Compound	Symmetry	Case	Functional	Remark	Highest optical phonon frequency at Γ [cm-1]	experiment
WSi3C4	No. 38	-	GFN1-xTB (tight binding)	without LO-TO splitting	746	-
Ti4Fe	I4/m	+1.6% biaxial strain in the (001) plane, other dimensions held	MACE-MPA-0 (machine-learned potential)	without LO-TO splitting	217	-
Pb3Sn2ZnTe6 (lead tin zinc telluride)	No. 12	-	MACE-MPA-0 (machine-learned potential)	without LO-TO splitting	134	-
LaGaSe2 (lanthanum gallium selenide)	No. 4	at 4 GPa	HSE06	without LO-TO splitting	243	-
ordered Hg0.6Cd0.4Se	No. 160	-	GGA-PBEsol	without LO-TO splitting	186	-
intermetallic Ti3RhAl3Sn2	No. 189	-	GGA-PBEsol	without LO-TO splitting	367	-
BeNa2SnS4 (beryllium sodium tin sulfide)	No. 82	-	r²SCAN	without LO-TO splitting	513	-
rutile TaO2	No. 136	-	PET-OMat-S (machine-learned potential)	without LO-TO splitting	674	-
Si2Ge3C	No. 44	shear strain of +2.25% between the [010] and [100] directions	GGA-PBEsol	without LO-TO splitting	644	-
TiGaSi (titanium gallium silicide)	No. 63	-	PET-OMAD-S (machine-learned potential)	without LO-TO splitting	407	-
ordered ZnSe0.25Te0.75	No. 156	-	Stillinger-Weber (force field)	without LO-TO splitting	307	-
HfZrPtS6 (hafnium zirconium platinum sulfide)	No. 156	-	rVV10	without LO-TO splitting	335	-
3R-MoSe2	R3m	+1.5% uniaxial strain along [1-100]	HSE06+D3	without LO-TO splitting	369	MoSe2 (2H, P63/mmc): highest zone-centre phonon 353 cm⁻¹ (few layers, film, 2 layers, 300 K, confocal Raman)
MgGeP2O8	No. 12	-	GGA-PBEsol	without LO-TO splitting	1221	-
intermetallic Nb2CrFe	No. 225	-	HSE06	without LO-TO splitting	296	-
zinc blende BeS	No. 216	(110) in-plane biaxial strain of -1%	GGA-PBEsol	without LO-TO splitting	592	-